Calculated properties

Formula	Space group	Case	experiment	Method	Remark	Result
MgHfAs2	I-42d, #122	-	-	PBE	without LO-TO splitting	top zone-centre optical mode 237 cm-1
Ga2AlPAs2	C2	+0.75% biaxial strain in the (001) plane	-	MACE-MPA-0 (machine-learned potential)	-	energy relative to the unstrained structure 0.869 meV per atom; average in-plane stress (σxx + σyy)/2 (tensile > 0) 0.815 GPa
WMoS2Se2	P-6m2	-2% uniaxial strain along [1-100]	-	PBE+D3(BJ)	-	cell volume per atom 18.3 Å^3/atom
Mn3Ni2VO8	C2/m, #12	-	-	PBE+U	-	cell length a 19.38 Å; lattice parameter b 6.173 Å; c-axis lattice parameter 5.366 Å; angle β between the conventional lattice vectors a and c 99.30 °
MoPtNi	Imm2	-	-	PBEsol	-	electronic DOS in a window of about ±0.2 eV centered on the Fermi energy 0.671 states/eV per atom; mean Fermi velocity ⟨vF⟩ 4.240 10⁵ m/s
In3PAs2	P3m1, #156	-	-	PBE+D3(BJ)	-	cell volume per atom 27.8 Å^3/atom
CdHgSeTe	R3m, #160	+1% equibiaxial strain in (0001)	-	PBE	-	εzz (z normal to the (0001) plane) -0.776 %
Ti2HfCN2	P-3m1, #164	-	-	BLYP	-	electronic DOS in a window of about ±0.2 eV centered on the Fermi energy 0.343 states/eV per atom
Cu3Au-type Pt3Mn	-	-	ordered moment = 3.64 μB (Cu3Au type, for Mn)	MS2	-	electronic DOS in a window of about ±0.2 eV centered on the Fermi energy 0.720 states/eV per atom; spin polarization near the Fermi level 21.12 %; maximum local spin moment 3.811 μB
Sn2Ge2SeS2Te	Pm, #6	[001] axis strained uniaxially by -0.8%	-	rev-vdW-DF2	-	cell volume per atom 25.8 Å^3/atom
LiNd2AgBi4	P-4m2, #115	-	-	PBE	-	ρ_calc 9.189 g/cm^3; mean nearest-neighbour distance 3.121 Å; cell length a 4.601 Å; c-axis lattice parameter 10.58 Å; average Bi-site bond length (8 nearest neighbors) 3.261 Å
BiSbSTe2	Pm	+1.5% biaxial strain in the (001) plane	-	B3LYP	-	computed lowest direct band-gap energy E_dir 1.073 eV
Au5Ag	P2/m, #10	-	-	PBEsol	-	computed band gap Eg 0.00 eV
AuCu2I3	P3m1, #156	[11-20] axis strained uniaxially by -2.4%	-	GLLB-SC	-	computed lowest direct band-gap energy E_dir 1.360 eV
FeB-type TiSi	Pnma	+3.6% biaxial strain in the (001) plane	-	PBEsol	-	cell volume per atom 15.3 Å^3/atom
iron monoaluminide	Pm-3m, #221	[001] axis strained uniaxially by -1%	unstrained FeAl (Pm-3m): volume = 12.32 Å³/atom (diffraction)	MACE-MPA-0 (machine-learned potential)	-	cell volume per atom 11.6 Å^3/atom
CdHg3Br8	P-42m, #111	+2% (001) biaxial strain, out-of-plane dimension fixed	-	PBE0@PBE	-	computed band gap Eg 3.36 eV
WVO4	P21/c	+1.6% biaxial strain in the (010) plane	-	PET-OMat-S (machine-learned potential)	-	energy relative to the unstrained structure 4.808 meV per atom; average in-plane stress (σxx + σyy)/2 (tensile > 0) 4.202 GPa
titanium orthosilicate	R-3m, #166	-	-	SevenNet-l3i5 (machine-learned potential)	-	bulk modulus K 106 GPa
orthorhombic calcium hafnate	-	+1.5% equibiaxial strain in (100)	-	HSE06@PBE	-	computed band gap Eg 6.39 eV
Ba2TiMoO6	P4/mmm, #123	-	-	PET-MAD-S 1.6 (machine-learned potential)	-	bulk modulus K 169 GPa
Mo6Mn6C	Fd-3m, #227	-	-	PBE	-	computed lowest unoccupied minus highest occupied band energy on the Brillouin-zone sampling grid (can exceed the band gap, 0 if smaller than 0.1 eV) 0.00 eV
Mg2ZnO3	P-3m1	-3% uniaxial strain along [0001]	-	rigid-ion Morse (force field)	without LO-TO splitting	top zone-centre optical mode 729 cm-1
NbReS4	-	sheet	-	r2SCAN	-	ionization energy 5.92 eV